When the (11-23) face of In3VO6 (indium vanadium oxide) (space group R-3, #148) is calculated with r²SCAN, the surface energy is 1.16 J/m2.
In the lab, LiZnP (F-43m) shows a volume of 16.08 Å³/atom (diffraction). We ran r²SCAN on LiZnP (lithium zinc phosphide) (space group F-43m, #216) and found that its volume per atom is 15.5 Å^3/atom.
We ran r2SCAN+U on Li4Ni3Ti3Sb2O16 (space group Cm, #8) and found that its shear modulus is 72 GPa and its elastic modulus is 185 GPa.
When intermetallic Mg3HfCu8 (space group P3m1, #156) is calculated with r²SCAN, the magnetic moment per atom is 0.00 μB/atom.
When KSbTe2 (space group R-3m, #166) is calculated with r2SCAN+rVV10, the volume per atom is 35.0 Å^3/atom.
When LaBiO3 (lanthanum bismuth oxide) (space group C2/c, #15) is calculated with HSE, the computed bandgap is 4.23 eV.
When MgSnF4 (magnesium tin fluoride) (space group C2, #5) is calculated with rev-vdW-DF2, the density is 4.25 g/cm³ and the energy above the lowest-energy combination of other phases is 41 meV per atom.
When CuHg2AlTe4 (copper mercury aluminum telluride) (space group I-4, #82) (temperature: 300, doping: 20) is calculated with r²SCAN, the computed E_g with SOC (negative values indicate band overlap) is 0.32 eV.
We ran r2SCANh on Cu2CdSnTe2S2 (space group Fmm2, #42) and found that its computed bandgap is 0.60 eV.
We ran r²SCAN on Y20Si11Sb (space group Amm2, #38) and found that its density is 4.59 g/cm³, its energy above the lowest-energy combination of other phases is 3 meV per atom, its cohesive energy per atom is 5.07 eV/atom and its DOS(E_F) is 0.52 per eV per atom.
When Co20Ga3B6 (space group Fm-3m) is calculated with r²SCAN, the magnetic moment per atom is 0.81 μB/atom.
When the (001) face of YFe2B2 (yttrium iron boride) (space group I4/mmm, #139) is calculated with r²SCAN, the surface energy is 2.10 J/m2.
When HgZn2Se3 (space group Cc) is calculated with r²SCAN, the volume per atom is 24.8 Å^3/atom.
We ran r²SCAN on the (100) face of geversite (PtSb2) and found that its surface energy is 0.84 J/m2.
When CuAl5O8 (space group F-43m) is calculated with r2SCAN+rVV10, the magnetic moment per atom is 0.00 μB/atom.
In experiments on Bi (phase not stated), the mean surface energy is 0.521 J/m² (512 K, in vacuum or argon). When the (0001) surface of rhombohedral Bi (space group R-3m) is calculated with r2SCAN+D4, the surface energy is 0.27 J/m2.
We ran r2SCAN+rVV10 on ZnSbO2Cl (space group P21/m, #11) and found that its density is 5.23 g/cm³, its energy above the lowest-energy combination of other phases is 13 meV per atom and its cohesive energy per atom is 3.76 eV/atom.
In experiments on WO3 (P21/c), the volume is 13.22 Å³/atom (diffraction). When monoclinic WO3 (space group P21/c) is calculated with r²SCAN, the volume per atom is 13.4 Å^3/atom.
When Al2SeO6 (space group Pnnm, #58) is calculated with r2SCAN+rVV10, the shear modulus is 120 GPa and the elastic modulus is 295 GPa.
When a neutral La vacancy in Ca4LaO(BO3)3 (space group Cm) is calculated with r²SCAN, the net moment change per monovacancy (ΔM_vac) is 1 Bohr magnetons.
We ran HSE on Cu3AsS4 (space group I-42m) and found that its magnetic moment per atom is 0.00 μB/atom.
We ran r2SCAN+rVV10 on MgZr(PO4)2·4H2O (space group P-1, #2) and found that its computed bandgap is 5.26 eV.
When KNbSBr4 (100) (space group C2, #5) is calculated with band alignment (HSE06, as a correction to r2SCAN+rVV10), the HSE06 minimum band offset relative to rutile TiO2 is -0.77 eV, the HSE06 hole injection barrier from rutile TiO2 is -0.77 eV and the electron barrier height Φ_e from rutile-phase TiO2 at the lowest-energy face calculated with HSE06 is -0.11 eV.
We ran HSE on Ga27As26N (space group P1, #1) and found that its computed bandgap is 1.01 eV.